DFT results

Task: estimate the DFT (r2SCAN) result for ordered TiCoIrGa0.5Al0.5 in P-4m2.
Answer: bulk modulus B_0 210 GPa

Task: estimate the DFT (r2SCAN) result for PaNS in P4/nmm.
Answer: shortest Pa–N distance 2.28 angstrom and shortest Pa–S distance 2.98 angstrom

Task: estimate the r2SCAN shifted to the HSE06 gap result for K2(H6TeO6)(SeO4) in C2/c.
Answer: refractive index n_b at 589 nm 1.59, principal refractive index at 589 nm (axis nearly normal to the ab plane) 1.60 and 589 nm refractive index along an indicatrix axis inclined at 6° to a 1.61

Task: estimate the DFT (r2SCAN) result for BaSrCa2Pd in P4/mmm.
Answer: net magnetization 0.031 T and P(E_F) -42 %

Q: What does DFT (r2SCAN) give for Mn3Pt in I4/mmm?
A: The average volume per atom is 14.6 Å^3/atom.
In the lab, Mn3Pt (Pm-3m) shows a volume of 14.08 Å³/atom (diffraction).

Q: What does DFT (r2SCAN) give for La2PdAg3 in Pmm2?
A: The ρ × λ (worst axis) is 19.0 ×10⁻¹⁶ Ω m².

Task: estimate the DFT (r2SCAN) result for La2Pd3Au in Fmmm.
Answer: real part of the dielectric constant at a wavelength of 633 nm 4.9 and imaginary part of the dielectric function at 633 nm 16

Task: estimate the hybrid DFT (HSE06) result for Cs2GeBr2Cl4 in I4/mmm.
Answer: theoretical E_gap 2.63 eV

Task: estimate the r2SCAN+rVV10 result for BaIn2Te4 in I4/m.
Answer: average volume per atom 37.7 Å^3/atom

Q: What does r2SCAN+rVV10 give for C16H12FeN8 in C2/c?
A: The E_f is 0.06 eV per atom.

Task: estimate the r2SCAN+U+rVV10 result for PbFe2Cl6 in C2/c.
Answer: mean Pb Bader volume 23.6 Å³, mean Fe Bader volume 13.7 Å³ and mean Cl Bader volume 30.5 Å³

Task: estimate the r2SCAN+rVV10 result for Ba2UPuS6 in P21/c.
Answer: electron DOS effective mass 2.6 m_e, CB effective density of states at 300 K 1.1e+20 per cm³, energy difference from the first conduction band to the next with the same spin 0.00 eV, separation between E_c↑ and E_c↓ 0.68 eV, valence-band hole effective mass 6.9 m_e and valence band DOS mass 2.5 m_e

Q: What does DFT (r2SCAN) give for CaInGe in C2/m?
A: The E_f is -0.52 eV per atom.

Q: What does r2SCAN+rVV10 give for CaGeSe2 in Pm?
A: The theoretical minimum direct energy gap is 0.95 eV.

Q: What does hybrid DFT (HSE06) give for Tl3Ce2BiSe6 in C2/m?
A: The theoretical E_gap is 1.39 eV.

Q: What does DFT (r2SCAN) give for Sr2BiAlO6 in I4/m?
A: The O 2p electron count per atom (filled states) is 5.2 and the oxygen 2p band centre (filled states only, valence band top at zero) is -1.89 eV.

Q: What does DFT (r2SCAN) give for Ba3Ag4In4 in Immm?
A: The G-modulus is 12.6 GPa, the modulus of elasticity in tension is 34.2 GPa, the Poisson ratio is 0.36, the density is 6.56 g cm⁻³, the inverse volume compressibility is 38.2 GPa and the universal anisotropic index is 0.57.

Task: estimate the r2SCAN+rVV10 result for C9H11AlN2 in C2/m.
Answer: electron effective mass along the a axis 6.0 m_e and m_e*[010] 7.2 m_e

Task: estimate the hybrid DFT (HSE06) result for ordered ScSb0.5As0.5 in P63/mmc.
Answer: theoretical E_gap 0.00 eV

Task: estimate the DFT (r2SCAN) result for Er3InN in Pm-3m.
Answer: 450 nm reflectance 47 %, 550 nm reflectance 54 %, 633 nm reflectance 55 % and 650 nm reflectance 55 %

Task: estimate the DFT (r2SCAN) result for Rb3K2AgF6 in C2/m.
Answer: Rb 4p electron count per atom (filled states) 6.0, rubidium 4p band centre (filled states only, valence band top at zero) -9.16 eV, K 3p electron count per atom (filled states) 6.0, potassium 3p band centre (filled states only, valence band top at zero) -11.46 eV, Ag 4d electron count per atom (filled states) 10 and silver 4d band centre (filled states only, valence band top at zero) -0.77 eV

Q: What does r2SCAN+U give for BiNiNpO6 in P-31c?
A: The size of the Ni NMR quadrupolar coupling C_Q is 3.92 MHz, the position of the highest-frequency peak in the nickel NQR spectrum is 1.96 MHz, the V_zz(O) is -4.55 ×10²¹ V/m², the quadrupole asymmetry parameter for oxygen is 0.61, the size of the O NMR quadrupolar coupling C_Q is 2.81 MHz and the position of the highest-frequency peak in the oxygen NQR spectrum is 0.794 MHz.

Q: What does DFT (r2SCAN) give for MnCr2Se4 in C2/m?
A: The net magnetization is 0.00 μ_B/atom.

Task: estimate the DFT (r2SCAN) result for ScHf2Ga2 in P4/mbm.
Answer: E_f -0.51 eV per atom

Q: What does r2SCAN+rVV10 shifted to the HSE06 gap give for RbAgPb2Br6 in R3?
A: The refractive index for 589 nm light polarised normal to the c axis is 2.21 and the refractive index n_c at 589 nm is 2.20.

Task: estimate the r2SCAN shifted to the HSE06 gap result for KCu(HSeO3)2Br in P2/c.
Answer: direct-transition absorption onset at α = 1 × 10⁴ cm⁻¹ 3.39 eV, theoretical absorption edge offset above E_g 0.05 eV, direct-transition absorption onset at α = 10 × 10⁴ cm⁻¹ 5.36 eV, direct-transition absorption coefficient α(589 nm) 0.00 per μm and theoretical maximum power conversion efficiency of a 0.5 μm thick solar cell from direct absorption 1.1 %

Q: What does DFT (r2SCAN) give for SrRhPdSnSb in P4/nmm?
A: The E_f is -0.80 eV per atom.

Task: estimate the DFT (r2SCAN) result for Fe2Ni in Immm.
Answer: 450 nm reflectance 56 %, 550 nm reflectance 59 %, 633 nm reflectance 57 % and 650 nm reflectance 57 %

Task: estimate the r2SCAN+rVV10 result for NaLiScCl5 in C2/c.
Answer: shortest Li–Cl distance 2.30 angstrom, shortest Sc–Cl distance 2.47 angstrom and shortest Na–Cl distance 2.70 angstrom

Q: What does DFT (r2SCAN) give for Pd3Ag2Au3 in Immm?
A: The E_f is -0.12 eV per atom.

Task: estimate the r2SCAN+rVV10 result for Y4BiP2 in Cmcm.
Answer: V_zz(Bi) -29.2 ×10²¹ V/m², quadrupole asymmetry parameter for bismuth 0.55, size of the Bi NMR quadrupolar coupling C_Q 298 MHz, position of the highest-frequency peak in the bismuth NQR spectrum 48.4 MHz, V_zz(P) -0.84 ×10²¹ V/m² and quadrupole asymmetry parameter for phosphorus 0.04

Q: What does r2SCAN+U give for Fe3Al5O12 in C2/m?
A: The distance to the convex hull is 62 meV per atom and the density is 4.15 g cm⁻³.